Computed values

compound & symmetry & experimental value & method & formation energy per atom [eV/atom] \\
\hline
TaMo & Imma & - & r²SCAN & -0.20 \\
rhombohedral SnTe & - & SnTe (Fm-3m): formation enthalpy = -60.67 kJ/mol (298 K, mass spectrometry of the vapour) & r²SCAN+rVV10 & -0.28 \\
Sm3BiO3 & P42/mnm & - & r²SCAN & -2.96 \\
Rb2HfO3 & Cmcm & - & HSE06+D3 & -2.62 \\
2H-WSe2 & P63/mmc & formation enthalpy = -190.2 kJ/mol (298.15 K, third-law evaluation of vapour pressures at 1173-1423 K, uncertainty 10 kJ/mol, Knudsen effusion) & optB86b-vdW & -0.55 \\
PdV2S6 & C2/m & - & r²SCAN+rVV10 & -0.75 \\
BiCu2BS4 & P3121 & - & r²SCAN & -0.35 \\
GdYH2O2 & P-4m2 & - & r²SCAN & -2.45 \\